formula & space group & case & method & remark & result & lab value \\
\hline
NiCu5 & C2/m & -0.75% biaxial strain in the (001) plane & DFT (PBEsol) & - & atomic volume 11.0 A^3/atom & - \\
CsCl-type cesium bromide & Pm$\bar{3}$m, #221 & - & DFT (PBEsol) & - & lattice parameter a 4.247 angstrom; density ρ 4.614 g/cm^3; nearest-neighbor distance averaged over all atoms 3.678 angstrom; minimum Cs–neighbor distance d$_{min}$ 3.678 angstrom & a = 4.29 Å (CsCl type (B2), 298 K), density 4.43 g/cm³ (CsCl type) \\
GaInO$_6$Zn$_3$ & R3m, #160 & uniaxial strain ε = -1.5% along [0001] & DFT (PBE) & - & atomic volume 12.2 A^3/atom & - \\
ordered WS$_{1.5}$Se$_{0.5}$ & P3m1, #156 & - & HSE06@PBE & - & computed E$_g$ 1.27 eV & - \\
CdI2-type tin(IV) selenide & - & -1.5% (0001) biaxial strain & PBE+D3(BJ) & doubtful & one-third of the trace of the high-frequency dielectric tensor 12.43 & unstrained SnSe2 (P-3m1): electronic permittivity 9.4 (along c, infrared reflectivity) \\
ordered PbZr$_{0.5}$Ti$_{0.5}$O$_3$ & Pmm2, #25 & - & mBJ & - & effective mass of electrons 1.55 m0 & - \\
Ge$_4$NiPt$_3$Zr$_4$ & R3m, #160 & - & SCAN & - & atomic volume 18.6 A^3/atom & - \\
In$_3$N$_4$Y & C2/m, #12 & - & SevenNet-l3i5+D3(BJ) (machine-learned potential) & - & atomic volume 13.2 A^3/atom & - \\
niobium phosphide & P6$_3$/mmc, #194 & - & DFT (PBE) & - & atomic volume 15.9 A^3/atom & - \\
Mg$_4$Ni$_3$ & C2/m, #12 & -1.5% (001) biaxial strain & DFT (PBEsol) & - & first-shell Ni bond distance (max.) 2.691 angstrom; out-of-plane strain ε$_⊥$ for the (001) orientation 1.935 % & - \\
KBiO2 & R-3m & - & DFT (PBE) & - & lattice parameter a 3.627 angstrom; cell length c 18.98 angstrom; density ρ 6.455 g/cm^3; nearest-neighbor distance averaged over all atoms 2.546 angstrom & - \\
ordered Sc$_{0.125}$Al$_{0.875}$N & Cm, #8 & shear strain of +3% between the [100] and [001] directions & DFT (PBEsol) & - & E$_{strain}$ 3.152 meV/atom; shear stress 3.098 GPa & - \\
FLiNP & R3m, #160 & at the lattice parameters of LiAsNF & PBE+D3(BJ) & - & nearest-neighbor distance averaged over all atoms 1.834 angstrom; average of the 3 shortest interatomic distances from the P site 1.916 angstrom & - \\
ordered Cd$_{0.5}$Zn$_{0.5}$S$_{0.5}$Se$_{0.5}$ & P3m1, #156 & +1.5% equibiaxial strain in (0001), other strain components zero & PET-MAD-S 1.6 (machine-learned potential) & - & E$_{strain}$ 4.263 meV/atom; mean in-plane stress σ$_∥$ (positive = tensile) 1.845 GPa & - \\
α-gallium(III) nitride & - & uniaxial strain ε = +2% along [1$\bar{1}$00] & GFN1-xTB (tight binding) & - & E$_{strain}$ 2.348 meV/atom; uniaxial stress σ (positive in tension) 2.903 GPa & - \\
w-boron nitride & - & uniaxial strain ε = -3% along [0001] & DFT (PBEsol) & - & effective mass of electrons 0.40 m0 & - \\
ordered W$_{0.6}$Mo$_{0.4}$Si$_2$ & C2/m, #12 & [001] axis strained by +1%, remaining dimensions unchanged & DFT (PBEsol) & - & nearest-neighbor distance averaged over all atoms 2.594 angstrom; shortest Si–neighbor distance in the first coordination shell 2.583 angstrom; first-shell Si bond distance (max.) 2.643 angstrom & - \\
O$_6$Pb$_2$SnTi & P4/mmm, #123 & - & DFT (r2SCAN) & doubtful & effective mass of electrons 0.77 m0 & - \\
ordered MgGa$_{0.5}$Al$_{1.5}$O$_4$ & Cm, #8 & uniaxial strain ε = +1.2% along [010] & DFT (PBEsol) & - & first-shell O bond distance (max.) 2.042 angstrom; average transverse strain -0.438 % & - \\
ordered Ba$_{0.5}$Sr$_{0.5}$TiO$_3$ & Fm$\bar{3}$m, #225 & - & DFT (PBEsol) & - & Hill-averaged shear modulus G$_H$ 117.4 GPa; aggregate Young's modulus Y (VRH) 290.2 GPa; C11 333.4 GPa; C12 108.0 GPa; C44 120.7 GPa & - \\
PtAu & Pm-3m & - & DFT (PBEsol) & - & atomic volume 16.0 A^3/atom & - \\
ordered CdS$_{0.125}$Se$_{0.125}$Te$_{0.75}$ & Pmm2, #25 & - & Stillinger-Weber (force field) & - & bulk modulus B 46 GPa & - \\
C$_5$Ti$_4$W & R$\bar{3}$m, #166 & -0.8% (0001) biaxial strain & DFT-LDA & - & N(E) within ~0.2 eV of E$_F$ 0.243 states/eV per atom & - \\
Heusler TiFe2Sn & Fm-3m & - & DFT-LDA & - & atomic volume 13.0 A^3/atom & volume 13.96 Å³/atom (diffraction) \\
MoS$_8$Sn$_3$ & R$\bar{3}$m, #166 & - & PW91 & - & C33 90.75 GPa; C44 21.99 GPa; Poisson's ratio (Hill) 0.245; longitudinal wave velocity of the polycrystalline aggregate 3.905 km s⁻¹; transverse wave speed c$_T$ in a polycrystalline solid 2.268 km s⁻¹; Debye characteristic temperature from elastic data 258.2 K & - \\
KLiAu2S2 & Amm2 & +1.6% biaxial strain in the (001) plane, other dimensions held & DFT (PBE) & - & computed E$_g$ 1.88 eV & - \\
ordered Sb$_{0.5}$P$_{0.5}$AsAl & Cm, #8 & - & PET-MAD-S 1.6 (machine-learned potential) & without LO-TO splitting & maximum zone-center phonon frequency (no LO-TO splitting) 420 1/cm & - \\
ordered KBr$_{0.75}$Cl$_{0.25}$ & Pm$\bar{3}$m, #221 & - & DFT (PBE) & - & density ρ 2.459 g/cm^3; nearest-neighbor distance averaged over all atoms 3.315 angstrom; lattice parameter a 6.630 angstrom; average of the 6 shortest interatomic distances from the K site 3.315 angstrom & - \\
zinc-blende Si$_{0.5}$Ge$_{0.5}$ & - & -0.8% (110) biaxial strain & PBE0@PBE & - & computed minimum vertical band gap 3.252 eV & - \\
FeLuNiO$_4$ & R3m, #160 & +3.6% equibiaxial strain in (0001), other strain components zero & PET-OMat-S (machine-learned potential) & - & E$_{strain}$ 32.57 meV/atom; mean in-plane stress σ$_∥$ (positive = tensile) 10.83 GPa & - \\
ordered Ge$_{0.75}$Sn$_{0.25}$ & P2$_1$/m, #11 & +0.8% (001) biaxial strain & DFT-LDA & - & atomic volume 24.8 A^3/atom & - \\
AlNO$_4$ & I$\bar{4}$, #82 & - & PBE0@PBE & - & computed minimum vertical band gap 9.132 eV & - \\